[PBE] NaVO2 (C2/m, monoclinic): magnetic moment per atom = 0.00 μ_B/atom
[PBEsol] hcp Al (P63/mmc): frequency of the lowest Γ-point optical mode (negative values denote imaginary frequencies) = 147.3 1/cm
[HSE06] HfTiO4 (I41md): calculated VBM–CBM gap = 3.96 eV [observed: HfTiO4 (orthorhombic, Pbcn): optical gap 3.42 eV (film, as deposited, indirect allowed transition, XPS Hf:Ti 0.48:0.52, optical absorption)]
[HSE06] ScPb2BiO6 (Amm2, orthorhombic): calculated VBM–CBM gap = 0.62 eV
[MACE-MPA-0+D3(BJ) (machine-learned potential)] Cs3ZnCl5 (I4/mcm, tetragonal), -1.5% uniaxial strain along [110]: V/N = 34.3 Å^3/atom [observed: unstrained Cs3ZnCl5 (I4/mcm): volume 34.39 Å³/atom (292 K, diffraction)]
[optB88-vdW] CuF2 (Pbca): max. atomic spin moment ms = 0.613 Bohr magnetons [observed: CuF2 (P21/c): ordered moment 0.75 μB (for Cu, at 1.9 K, by neutron diffraction, on a powder)]
[PBEsol] La2Si2O7 (Fd-3m), -2.4% uniaxial strain along [001]: calculated VBM–CBM gap = 4.09 eV
[vdW-DF-cx] MgZnSeTe (R3m): V/N = 27.6 Å^3/atom
[r2SCAN] Li6SnWS8 (P-42m) (remark: doubtful: the gap is so narrow that the bands may be inverted): electron effective mass = 1.86 m0
[PBEsol] wurtzite AlSb, +1% biaxial strain in the (11-20) plane: V/N = 29.7 Å^3/atom [observed: unstrained AlSb (F-43m): volume 28.86 Å³/atom (diffraction)]
[PBEsol] LaYO3 (P-3m1, trigonal), +3% biaxial strain in the (0001) plane: electron effective mass = 1.03 m0
[PBE] cubic NbN: V/N = 10.8 Å^3/atom [observed: volume 10.50 Å³/atom (diffraction)]
[r2SCAN] ZnO (F-43m): V/N = 11.9 Å^3/atom [observed: ZnO (P63mc): volume 11.90 Å³/atom (293 K, diffraction)]
[r2SCAN] Sc2TaNbO8 (P2, monoclinic): electron effective mass = 2.03 m0
[r2SCAN+D3(BJ)] TaPtTe4 (P2/m): V/N = 27.5 Å^3/atom
[WC] Li2Br3 (R-3c, rhombohedral): V/N = 22.8 Å^3/atom
[SevenNet-0+D3(BJ) (machine-learned potential)] Sc2AlN3 (I4/mmm, tetragonal) (remark: without LO-TO splitting): ω_max(Γ) = 718 1/cm
[rev-vdW-DF2] β-H2NiO2, at 1 GPa: max. atomic spin moment ms = 1.586 Bohr magnetons [observed: H2NiO2 (beta, brucite type, P-3m1) at ambient pressure: ordered moment 2 μB (powder, for Ni, neutron diffraction)]
[PBEsol] NaLiFe2P2 (P4mm, tetragonal): DOS within ~0.2 eV of EF = 0.448 states/eV per atom
[MACE-MPA-0 (machine-learned potential)] PtNiGe2 (P2_1/m, monoclinic), +0.75% biaxial strain in the (001) plane: strain energy per atom = 0.892 meV per atom, avg. in-plane stress (+ = tension) = 1.241 GPa
[PBEsol] LaVO3 (Pnma, orthorhombic), -0.5% biaxial strain in the (001) plane: DOS within ~0.4 eV of EF = 0.490 states/eV per atom, spin polarisation in the vicinity of the Fermi level = 95.46 %, max. atomic spin moment ms = 1.709 Bohr magnetons [observed: unstrained LaVO3 (distorted perovskite, Pnma): ordered moment 1.3 μB (for V, neutron scattering)]
[PBE+D3(BJ)] trigonal Se (P3221), +2.25% shear strain between [1-100] and [0001] (remark: without LO-TO splitting): ω_max(Γ) = 204 1/cm [observed: unstrained Se (trigonal, P3121): highest zone-centre phonon 237 cm⁻¹ (A1 mode, Raman scattering)]
[HSE06@PBE] Hf3ZrO8 (Pmm2), +1.6% biaxial strain in the (100) plane, other dimensions held: calculated VBM–CBM gap = 6.35 eV
[PBEsol] HfTi3O8 (Cm, monoclinic), +2.4% biaxial strain in the (010) plane, other dimensions held (remark: doubtful): electron effective mass = 2.50 m0
[LDA] Mo2CoS4 (C2/m, monoclinic), -1% biaxial strain in the (010) plane: calculated VBM–CBM gap = 0.00 eV
[PBE] NiAl3 (I4/mmm): V/N = 14.3 Å^3/atom
[HSE06@PBE] CdTe: calculated VBM–CBM gap = 1.26 eV [observed: band gap 1.44 eV (298 K)]
[r2SCAN] Mg4Ga2O7 (P6_3/mmc, hexagonal): calculated lowest direct bandgap = 3.374 eV
[PBE] BaCaTi2O6 (P4mm, tetragonal): crystal density = 4.709 g cm⁻³, mean nearest-neighbour distance = 2.032 Å, unit-cell parameter a = 3.902 Å, average nearest-neighbor distance at the 12-coordinate Ca site = 2.808 Å
[Tersoff (force field)] SiGe (P-3m1, trigonal), +2.4% biaxial strain in the (0001) plane: V/N = 22.1 Å^3/atom
[revPBE] WC-type VN: V/N = 8.7 Å^3/atom [observed: VN (Fm-3m): volume 8.77 Å³/atom (diffraction)]
[PBEsol] HfZr3S8 (C2/m, monoclinic): V/N = 18.4 Å^3/atom